- TiNi6Si (space group Fm-3m): r2SCAN volume per atom 10.9 Å³ per atom
- LuSF (space group P6_3mc): PBE volume per atom 18.8 Å³ per atom; vs measured: LuSF (R-3m): volume = 18.72 Å³/atom (diffraction)